First-principles data

K5Ti6Te12 (P1), (1-10) surface by r2SCAN+rVV10 (remark: may be polar) => surface energy 0.16 J/m²
InAlSe2 (C2/c) by r2SCAN+rVV10 => bulk modulus 25 GPa
Li3Mn2C3O9F (Cc) by r2SCAN+U (remark: not an altermagnet, but too close in energy to one to be ranked) => spin polarisation of a current along its best direction 0.00 %, largest altermagnetic splitting 0.00 eV, mean altermagnetic splitting 0.000 eV
BiPbCs (C222_1) by DFT (r2SCAN) => volume 44.2 Å³ per atom
BaVO3 (P63/mmc), double counting: following, bands: r2scan, kelvin: 600 by r2SCAN+DMFT at 600 K, paramagnetic => paramagnet's gap by DMFT 0.0 eV, paramagnet's largest lasting local moment along one axis by DMFT 0.54 μB, largest instantaneous local moment along one axis by DMFT 1.57 μB
Mn6Ta3Ti3Ge5Si (P-62m) by DFT (r2SCAN) => density 8.69 g/cm³, energy above competing phases 13 meV/atom, cohesive energy 5.01 eV/atom, states at Fermi level 0.39 per eV per atom
GaMn (I4_1/amd) by DFT (r2SCAN) => largest atomic moment 3.31 μB, magnetisation 1.29 T, size of the spin polarisation at Fermi level 35 %, lead of parallel spins over the best other order 46.9 meV per magnetic atom [experiment: GaMn (L1_0, P4/mmm): saturation magnetisation 0.78 T]
Pt3Ir3Zr2 (Pmmm) by DFT (r2SCAN) => energy given off on taking up N2 1.51 eV per molecule, mass that the first step takes up as N2 1.4 %
Fe5V12B2 (Cmmm) by DFT (PBEsol) => formation energy -0.29 eV per atom
Nb2MnB2 (P4/mbm) by DFT (PBEsol) => formation energy -0.67 eV per atom
Cu4Ti3Ca3 (P4/mmm) by DFT (r2SCAN) => net magnetic moment 0.00 μB per atom
NaLi4Sc6Cr3O36C10 (P-1) by hybrid DFT (HSE06) => theoretical band gap 4.36 eV
Y2BaTe4 (Cm) by hybrid DFT (HSE06) => theoretical band gap 1.55 eV
NH4CrI3 (Cc) by r2SCAN+rVV10 => density 4.00 g/cm³, energy above competing phases 20 meV/atom, cohesive energy 2.98 eV/atom
La3TiP5 (P63/mcm) by PBEsol+DMFT at 600 K with a fixed double counting, paramagnetic => paramagnet's gap by DMFT 0.0 eV, mass enhancement by DMFT 1.00, electronic heat capacity coefficient γ by DMFT, per formula unit 6.4 mJ/(mol K²), largest instantaneous local moment along one axis by DMFT 1.55 μB, paramagnet's largest lasting local moment along one axis by DMFT 0.00 μB
Mn3SiO8 (C2/m) by DFT (r2SCAN) => largest atomic moment 2.42 μB, magnetisation 0.00 T, lead of parallel spins over the best other order -42 meV per magnetic atom
Ga3CsTe8Cl12 (R32) by hybrid DFT (HSE06) => theoretical least direct gap 2.28 eV, theoretical band gap with spin-orbit coupling 2.00 eV
Re2LaLiO6 (R3) by hybrid DFT (HSE06) => net magnetic moment 0.00 μB per atom
Cu2RuO3 (Pnna) by DFT (r2SCAN) => volume 10.8 Å³ per atom
SrF2 (P4/nmm) by DFT (r2SCAN) => volume 15.0 Å³ per atom [experiment: SrF2 (Fm-3m): volume 15.54 Å³/atom (diffraction)]
Mg3InN3 (P63/mmc) by DFT (r2SCAN) => density 3.69 g/cm³, energy above competing phases 236 meV/atom, cohesive energy 3.58 eV/atom, states at Fermi level 0.04 per eV per atom
Ir2CaO5 (P4_2/mnm) by DFT (r2SCAN) => volume 11.8 Å³ per atom
WHfO4 (Pmn2_1) by DFT (r2SCAN) => formation energy -2.86 eV per atom
IrYB (C2/m) by the learned potential PET-MAD, at its own relaxed structure and not DFT's => volume in a learned potential, at its own relaxed structure 16.52 Å³ per atom, formation energy in a learned potential, at its own relaxed structures -0.730 eV per atom, energy above rivals in a learned potential, at its own relaxed structures 94 meV per atom
magnesium metasilicate (P2_1/c) by DFT (r2SCAN) => shear modulus 46 GPa, Young's modulus 115 GPa [experiment: MgSiO3 (bridgmanite (perovskite)): shear modulus 175 GPa (polycrystal, 298 K, Brillouin scattering); MgSiO3 (phase not stated): Young's modulus 90 GPa (ceramic)]
HfFe3Ag2As4 (R-3m) by r2SCAN+rVV10 => formation energy -0.17 eV per atom
Ta4MnCo3Te8 (P3m1) by r2SCAN+rVV10 (remark: the magnetic order is undecided) => net magnetic moment 0.00 μB per atom
NbMoO2 (Pm) by DFT (r2SCAN) => volume 12.7 Å³ per atom
TaTiS6(001) (P-1) by DFT (r2SCAN) => surface energy 0.04 J/m²
CSb3 (P321) by r2SCAN+rVV10 => volume 26.1 Å³ per atom
ZrPtAg2O5 (P4/mcc) by DFT (r2SCAN) => formation energy -1.30 eV per atom
BeWB (P6_3/mmc) by DFT (r2SCAN) => theoretical band gap 0.00 eV